| Crystal | Symmetry | Case | Functional | Result | expt. |
|---|---|---|---|---|---|
| Al1 Cu1 Te2 | P3m1, no. 156 | - | PET-MAD-S 1.6+D3(BJ) (machine-learned potential) | wavenumber of the lowest-lying optical phonon at the Brillouin zone centre (negative if imaginary) 42.10 1/cm | - |
| C2 Si1 Zr1 | P3m1, no. 156 | biaxial ε_∥ = -2%, (0001) plane | PBEsol | wavenumber of the lowest-lying optical phonon at the Brillouin zone centre (negative if imaginary) -42.91 1/cm | - |
| Ge1 Si1 Ta2 | Pmm2, no. 25 | uniaxially strained by +0.5% along [010] | PBEsol | wavenumber of the lowest-lying optical phonon at the Brillouin zone centre (negative if imaginary) 124.9 1/cm | - |
| Ga2AlAs2Sb | P3m1 | +1% uniaxial strain along [11-20] | PET-OMat-S (machine-learned potential) | wavenumber of the lowest-lying optical phonon at the Brillouin zone centre (negative if imaginary) 46.08 1/cm | - |
| rutile-type IrO2 | - | uniaxially strained by -1% along [110] | r2SCAN | wavenumber of the lowest-lying optical phonon at the Brillouin zone centre (negative if imaginary) 176.2 1/cm | - |
| MgZn2O3 | P3m1 | at 12 GPa | PBEsol | wavenumber of the lowest-lying optical phonon at the Brillouin zone centre (negative if imaginary) 65.21 1/cm; average ε_∞ 4.171; static refractive index n(0) averaged over directions 2.042 | - |
| Au3 Cd1 | Pm-3m, no. 221 | - | SCAN | wavenumber of the lowest-lying optical phonon at the Brillouin zone centre (negative if imaginary) 63.00 1/cm | - |
| HfSnGe2O8 | Cmm2 | +1.5% biaxial strain in the (001) plane | PBEsol | wavenumber of the lowest-lying optical phonon at the Brillouin zone centre (negative if imaginary) 101.5 1/cm; average ε_∞ 4.660; static refractive index n(0) averaged over directions 2.159 | - |
| Bi2 Fe1 O6 Ru1 | R3, no. 146 | - | SevenNet-0 (machine-learned potential) | wavenumber of the lowest-lying optical phonon at the Brillouin zone centre (negative if imaginary) 75.70 1/cm | - |
| C3 Ge1 Pb4 | P-43m, no. 215 | - | LDA | wavenumber of the lowest-lying optical phonon at the Brillouin zone centre (negative if imaginary) 56.44 1/cm | - |
| O6 Pb1 Sr1 Ti2 | P4mm, no. 99 | - | SevenNet-0 (machine-learned potential) | wavenumber of the lowest-lying optical phonon at the Brillouin zone centre (negative if imaginary) -76.23 1/cm | - |
| Ru3IrO8 | C2/m | - | MACE-MPA-0 (machine-learned potential) | wavenumber of the lowest-lying optical phonon at the Brillouin zone centre (negative if imaginary) 131.9 1/cm | - |
| InGaAl2Sb4 | Pmm2 | - | PET-OMAD-S (machine-learned potential) | wavenumber of the lowest-lying optical phonon at the Brillouin zone centre (negative if imaginary) 41.14 1/cm | - |
| Ga1 In1 N2 | P3m1, no. 156 | - | PBE | wavenumber of the lowest-lying optical phonon at the Brillouin zone centre (negative if imaginary) 105.7 1/cm | - |
| Cs3AuTe | P63/mmc | - | PET-OMAD-S (machine-learned potential) | wavenumber of the lowest-lying optical phonon at the Brillouin zone centre (negative if imaginary) -27.40 1/cm | - |
| AgCuNiIn | F-43m | - | PET-OMat-S (machine-learned potential) | wavenumber of the lowest-lying optical phonon at the Brillouin zone centre (negative if imaginary) 115.0 1/cm | - |
| O4 Pb3 Zn1 | I4mm, no. 107 | - | MACE-MPA-0+D3(BJ) (machine-learned potential) | wavenumber of the lowest-lying optical phonon at the Brillouin zone centre (negative if imaginary) 62.32 1/cm | - |
| H2 Mg2 O3 | - | atomically thin sheet | PET-OMat-S+D3(BJ) (machine-learned potential) | wavenumber of the lowest-lying optical phonon at the Brillouin zone centre (negative if imaginary) 138.8 1/cm | - |
| B1 C2 Na2 Tl1 | P-6m2, no. 187 | - | PET-MAD-S 1.6 (machine-learned potential) | wavenumber of the lowest-lying optical phonon at the Brillouin zone centre (negative if imaginary) -139.0 1/cm | - |
| Bi2 Se2 Te1 | - | atomically thin sheet, biaxially strained in plane by -2% | PBE | wavenumber of the lowest-lying optical phonon at the Brillouin zone centre (negative if imaginary) 39.35 1/cm | - |
| cristobalite-like BPO4 | - | uniaxially strained by -1.5% along [110] | PBE | wavenumber of the lowest-lying optical phonon at the Brillouin zone centre (negative if imaginary) 219.5 1/cm; average ε_∞ 2.606; static refractive index n(0) averaged over directions 1.614 | unstrained BPO4 (high-cristobalite type, I-4): refractive index 1.597 (at 589 nm, mean index); unstrained BPO4 (tetragonal I-4): electronic permittivity 2.7 (single crystal, in the basal plane, 300 K, FTIR reflectivity) |
| Mo1 W1 | Cmmm, no. 65 | biaxial ε_∥ = +2.4%, (100) plane | LDA | wavenumber of the lowest-lying optical phonon at the Brillouin zone centre (negative if imaginary) 139.6 1/cm | - |
| Ga1 S1 | - | atomically thin sheet | rSCAN | wavenumber of the lowest-lying optical phonon at the Brillouin zone centre (negative if imaginary) 73.25 1/cm | - |
| Mo1 O9 Re2 | Cmmm, no. 65 | - | MACE-MPA-0 (machine-learned potential) | wavenumber of the lowest-lying optical phonon at the Brillouin zone centre (negative if imaginary) -93.29 1/cm | - |